{"compound": "zinc-blende CdSe", "space_group": "F-43m", "system": "at 2 GPa", "observed": "CdSe (sphalerite, F-43m) at ambient pressure: density 5.674 g/cm³; CdSe (zincblende, F-43m) at ambient pressure: a = 6.08 Å (300 K)", "method": "DFT (PBEsol)", "length of lattice vector a [Å]": 6.011, "mass per unit volume [g/cc]": 5.853, "nearest-neighbor distance averaged over all atoms [Å]": 2.603, "shortest Se–neighbor distance in the first coordination shell [Å]": 2.603, "distance from selenium to the furthest atom in its first coordination sphere [Å]": 2.603, "ΔV/V_0 [%]": -3.457}
{"compound": "L10 AlTi", "observed": "AlTi (phase not stated): resistivity 48.5 μΩ cm (fused sample)", "method": "DFT (PBEsol)", "basal-plane resistivity due to electron-phonon scattering at 300 K [μΩ-cm]": 16.74, "e-ph resistivity at 300 K (I ∥ c) [μΩ-cm]": 31.47, "λ": 0.439, "mean free path l_e of conduction electrons at 300 K [nm]": 5.095}
{"compound": "AlCuIr", "space_group": "#216", "method": "DFT-LDA", "remark": "without LO-TO splitting", "highest phonon wavenumber at q = 0 (without LO–TO splitting) [1/cm]": 287}
{"compound": "AlGa2As3", "space_group": "#119", "system": "+2.25% uniaxial strain along [100], other dimensions held", "method": "PBE0", "calculated E_g^dir [eV]": 2.035}
{"compound": "CoTiAl3", "space_group": "P3m1", "method": "PET-OMat-S (machine-learned potential)", "remark": "without LO-TO splitting", "highest phonon wavenumber at q = 0 (without LO–TO splitting) [1/cm]": 393}
{"compound": "cubic CdTe", "system": "-3% uniaxial strain along [111]", "observed": "unstrained CdTe (F-43m): electron mass 0.11 m_e (density-of-states)", "method": "revTPSS", "electron effective mass m* [m₀]": 0.08}
{"compound": "alpha-Sn", "space_group": "#227", "system": "at 0.5 GPa", "observed": "Sn (Fd-3m) at ambient pressure: volume 34.19 Å³/atom (diffraction)", "method": "PBE+D3(BJ)", "average volume per atom [Å^3/atom]": 35}
{"compound": "L12 Ni3Ge", "space_group": "Pm-3m", "system": "+1.6% uniaxial strain along [111]", "method": "MACE-MPA-0 (machine-learned potential)", "average volume per atom [Å^3/atom]": 12}
{"compound": "Ti2TaC2N", "space_group": "P-3m1", "method": "DFT (PBEsol)", "elastic stiffness constant C33 [GPa]": 545.6, "elastic stiffness constant C44 [GPa]": 228.8, "VRH Poisson's ratio": 0.212, "longitudinal acoustic velocity (polycrystalline average) [km s⁻¹]": 8.224, "isotropic aggregate V_S [km s⁻¹]": 4.973, "Debye temperature derived from elastic moduli [K]": 757.4}
{"compound": "VMoN2", "space_group": "#187", "method": "DFT (PBE)", "average volume per atom [Å^3/atom]": 9}
{"compound": "hexagonal diamond Si", "system": "at 2 GPa", "observed": "Si (Fd-3m) at ambient pressure: smallest direct gap 3.5 eV (298 K, at zone centre)", "method": "GW (G0W0 from PBE)", "calculated E_g^dir [eV]": 1.694}
{"compound": "body-centered cubic K", "observed": "resistivity 7.19 μΩ cm (293 K)", "method": "DFT (PBEsol)", "bulk resistivity at room temperature [μΩ-cm]": 6}
{"compound": "Au3Cd", "space_group": "#221", "method": "LAK", "mean density of states in a window of roughly ±0.2 eV centred on E_F [states/eV per atom]": 0.287, "avg. Fermi velocity v_F [10⁵ m/s]": 13.83}
{"compound": "ordered Sc0.5Al0.5N", "space_group": "#160", "method": "PBEsol on HSE06 bands + SOC", "electron mobility (directional average, 300 K) [cm²/(V s)]": 33.95, "electron mobility in the ab plane at 300 K [cm²/(V s)]": 25.82, "electron mobility along the c axis at 300 K [cm²/(V s)]": 50.20, "electron mobility μ_e in the loading direction at T = 300 K [cm²/(V s)]": 25.82, "average electron mobility perpendicular to the stress at 300 K [cm²/(V s)]": 38.01}
{"compound": "NaCl-type SrTe", "method": "PBEsol on HSE06 bands + SOC", "electron mobility (directional average, 300 K) [cm²/(V s)]": 70.57, "μ_n (∥ strain plane, avg., 300 K) [cm²/(V s)]": 70.57, "mobility of electrons along the normal to the strained plane at T = 300 K [cm²/(V s)]": 70.57, "orientation-averaged mobility of holes at 300 K [cm²/(V s)]": 52.62, "average μ_h in the strain plane at 300 K [cm²/(V s)]": 52.62, "out-of-plane hole mobility at 300 K (normal to the strain plane) [cm²/(V s)]": 52.62}
{"compound": "B2 CoAl", "space_group": "Pm-3m", "system": "at 15 GPa", "observed": "CoAl (Pm-3m) at ambient pressure: resistivity 16.6 μΩ cm", "method": "DFT (PBEsol)", "bulk resistivity at room temperature [μΩ-cm]": 3}